DFT results

Within HSE06, the (100) facet of tetragonal ordered Mg$_{0.25}$Zn$_{0.75}$O (I4/mmm) (8.5 Å thick layer) is found to have a mean distance to the nearest neighbour of 2.109 Å, a distance between the film's outermost nuclei of 6.445 Å and a shortest distance between two atoms of 2.067 Å.

The (010) facet of monoclinic ULi$_2$Te$_3$ (C2/m) (12.7 Å thick layer) was studied in r2SCAN, where its largest spin moment on one atom equals 2.319 μB.

tetragonal InCdZnCuS$_4$ (I$\bar{4}$) was studied in PBEsol, where its hole mass (harmonic mean over directions) equals 0.343 m_e, its shear modulus (Hill average) equals 25.63 GPa, its Young's modulus (Hill average) equals 68.86 GPa, its highest zone-centre vibration of the computed cell equals 321.5 cm⁻¹, its energy of mixing from CuCd2InS4 and CuZn2InS4 in the I-42m structure equals -0.192 meV/atom and its Poisson's ratio (Hill average) equals 0.343.

Within SCAN+rVV10, Va$_\text{In}$[0] in tetragonal AlInAg$_2$Pd$_2$Zr$_2$ (P$\bar{4}$m2) (32-atom simulation cell, with respect to the elemental phases) (remark: doubtful: it includes the strain energy of another functional's geometry) is found to have a defect formation energy of 3.01 eV.

The (110) facet of cubic GaCuPdHf (F$\bar{4}$3m) (4.4 Å thick layer) was studied in PBEsol, where its density of states within about 0.2 eV of the Fermi level equals 0.645 states/eV per atom.

Within r2SCAN, Pd$_\text{Ni}$[0] in tetragonal NiPdGe (P4/nmm) (24-atom supercell) is found to have a mean outward shift of the defect site's first shell of neighbours of 0.046 Å and a largest shift of a host atom of 0.078 Å.

The (11$\bar{2}$0) facet of rhombohedral HCoO$_2$ (R$\bar{3}$m) (11.4 Å thick layer) was studied in BEEF-vdW, where its net moment equals 0.23 μB per atom.

trigonal In$_3$Sb$_2$ (P$\bar{3}$m1) was studied in r2SCAN, where its volume equals 31.1 Å³ per atom.

monoclinic SnAl$_8$Sr$_9$Si$_{18}$ (C2/m) (widely separated impurity pair) was studied in SOGGA11, where its density of states within about 0.4 eV of the Fermi level equals 0.220 states/eV per atom.

Within rVV10, monoclinic WSSe (Pm) is found to have a hole mass (harmonic mean over directions) of 0.794 m_e.

Sc$_\text{Cu}$ in cubic Cu$_3$AsS$_4$ (P$\bar{4}$3m) (1 in every 12 substituted) was studied in PBEsol, where its substitution energy equals -2.74 eV.

The (010) surface of K2SrZn2S4 (C2/m) (6.0 Å film) was studied in PET-OMat-S (machine-learned potential), where its surface energy equals 0.46 J/m².

triclinic Au$_6$HfMg$_5$ (P$\bar{1}$) was studied in LDA+SOC, where its density of states within about 0.4 eV of the Fermi level equals 0.371 states/eV per atom.

cubic PuGe$_3$ (Pm$\bar{3}$m) was studied in HISS (remark: not the ground state), where its density of states within about 0.2 eV of the Fermi level equals 0.502 states/eV per atom, its spin polarisation near the Fermi level equals 23.73 % and its largest spin moment on one atom equals 4.670 μB.

Within BEEF-vdW, Zr substituting for Ti in TiS3 (P21/m) (1 in 8) is found to have a substitution energy of -0.94 eV.

When SbPS4 (P-1) is measured, the volume is 25.58 Å³/atom (293 K, diffraction). Within SevenNet-l3i5+D3(BJ) (machine-learned potential), SbPS4 (C2221) is found to have a volume of 24.5 Å³ per atom.

Within HSE06, Pb$_\text{Hg}$ in monoclinic HgCd$_2$Te$_3$ (Cc) (1 in every 6 substituted) is found to have a calculated widest gap near the Fermi level of 0.806 eV and a calculated gap between filled and empty levels of 0.806 eV.

Within HSE06, monoclinic Al$_3$In$_2$Sc$_2$N$_7$ (Cm) is found to have a calculated band gap of 3.05 eV.

Within PBEsol, CaPtAuAl2 (P4/nmm) is found to have a calculated band gap of 0.00 eV.

The (100) facet of tetragonal Ga$_2$PdPtLa (P4/nmm) (8.6 Å thick layer) was studied in BLYP, where its density of states within about 0.2 eV of the Fermi level equals 0.684 states/eV per atom.

The (001) surface of Pd2Au2Ag3 (C2/m) (12.5 Å film) was studied in r2SCAN+SOC, where its work function equals 4.37 eV.

The (100) facet of orthorhombic SrO$_3$ (Aea2) (14.7 Å thick layer) was studied in r2SCAN+D3(BJ), where its calculated band gap equals 2.85 eV.

The (11$\bar{2}$0) facet of hexagonal CrMoTa$_2$N$_4$ (P$\bar{6}$m2) (5.7 Å thick layer) was studied in HSE12s, where its net moment equals 0.49 μB per atom.

Within PET-MAD-S 1.6 (machine-learned potential), the (10$\bar{1}$1) facet of hexagonal LaC$_8$ (P6/mmm) (12.7 Å thick layer) is found to have a surface energy of 0.83 J/m².